Computed values

Q: What does PBEsol give for orthorhombic perovskite magnesium metatitanate (Pnma)?
A: The mean atomic volume is 9.8 A^3/atom.
As measured, MgTiO3 (R-3) has a volume of 10.25 Å³/atom (diffraction).

Q: What does r2SCAN+rVV10+SOC give for a Nb-on-Rh substitution in L10 VRh (substitution level 1/16)?
A: The substitution energy E_sub is 1.10 eV.

Q: What does rev-vdW-DF2 give for a Pb-on-In substitution (next to 4 P) in In2Ga2P3As (Cm) (substitution level 1/8) (remark: doubtful: it includes the strain energy of another functional's geometry)?
A: The substitution energy E_sub is 1.45 eV.

Task: estimate the rVV10 result for BiNO4 (Aem2).
Answer: mean atomic volume 13.6 A^3/atom